DFT results

Compound; Symmetry; System; Functional; Remark; Result; observed
LaAl3O6; C2/c; Hf substituting for La, 1 in 4; PBEsol+SOC; doubtful: the moment doesn't fit the electron count, so bands are partly filled on this k-mesh; "net spin magnetisation per cell 0.873 μ_B; maximum atom-resolved spin moment 0.499 μ_B; magnitude of the largest atomic orbital magnetic moment 0.117 μ_B"; -
C2N2NiS2; C2/m; neutral carbon self-interstitial (C_i), calculated in a cell of 42 atoms; vdW-DF; -; "net spin magnetisation per cell 10 μ_B; maximum atom-resolved spin moment 1.334 μ_B"; -
BiIO3Te; P2_1/c; lead dopant on a bismuth site (PbBi), 1 out of 4; r²SCAN+rVV10; doubtful; "net spin magnetisation per cell 0.391 μ_B; maximum atom-resolved spin moment 0.288 μ_B"; -
alpha-rubidium azide; I4/mcm; strontium dopant on a rubidium site (SrRb), 1 out of 8; HSE06; doubtful; "net spin magnetisation per cell 0.250 μ_B; maximum atom-resolved spin moment 0.009 μ_B"; -
ordered Cd0.5Zn0.5I2; P-4m2; copper dopant on a zinc site (CuZn), 1 out of 4; rVV10; doubtful; "net spin magnetisation per cell 0.331 μ_B; maximum atom-resolved spin moment 0.101 μ_B"; -
Mg5MnS6; C2/m; Se substituting for S (site 1 of 2), 4.17% Se; mTASK; -; "net spin magnetisation per cell 20 μ_B; maximum atom-resolved spin moment 4.622 μ_B"; -
M-yttrium tantalate; -; tellurium dopant on a tantalum site (TeTa), 1 out of 4; MS2; -; "net spin magnetisation per cell 1 μ_B; maximum atom-resolved spin moment 0.186 μ_B"; -
Al6AsN5; R3; silicon dopant on an arsenic site (SiAs), 1 out of 4; r²SCAN+D3(BJ); -; "net spin magnetisation per cell 1 μ_B; maximum atom-resolved spin moment 0.237 μ_B"; -
Ge3Si3N8; R3; Bi substituting for Ge, 1 in 6; mBJ; -; "net spin magnetisation per cell 1 μ_B; maximum atom-resolved spin moment 0.265 μ_B"; -
Lu2ZnO4; C2/m; neutral Lu interstitial, 28-atom cell; WC; -; "net spin magnetisation per cell 1 μ_B; maximum atom-resolved spin moment 0.231 μ_B"; -
L10 NiPt; P4/mmm; -; PBEsol; -; "net spin magnetisation per cell 15.88 μ_B; maximum atom-resolved spin moment 0.684 μ_B"; Ni0.5Pt0.5 (alloy, Fm-3m): ordered moment 0.28 μB (for Ni, magnetic diffuse neutron scattering)
ordered SnS0.8Se1.2; P3m1; antimony dopant on a tin site (SbSn) (site 4 of 5), 1 out of 15; LDA; doubtful; "net spin magnetisation per cell 0.120 μ_B; maximum atom-resolved spin moment 0.017 μ_B"; -
AlBaFO4Sr2; I4/mcm; yttrium dopant on a strontium site (YSr), 1 out of 8; PBEsol+SOC; -; "net spin magnetisation per cell 0.999 μ_B; maximum atom-resolved spin moment 0.456 μ_B; magnitude of the largest atomic orbital magnetic moment 0.013 μ_B"; -
In3GaSe4; Pmm2; Hg substituting for Ga, 1 in 4; B3LYP; doubtful; "net spin magnetisation per cell 0.500 μ_B; maximum atom-resolved spin moment 0.047 μ_B"; -
Br6Ca2Mn; -; tellurium dopant on a bromine site (TeBr) (next to 2 Ca and 1 Mn) in a sheet, 1 out of 18; PBEsol; -; "net spin magnetisation per cell 14 μ_B; maximum atom-resolved spin moment 4.481 μ_B"; -
AgAl3As2Se2; P-4m2; tin dopant on an arsenic site (SnAs), 1 out of 8; HSE06; doubtful; net spin magnetisation per cell 0.999 μ_B; -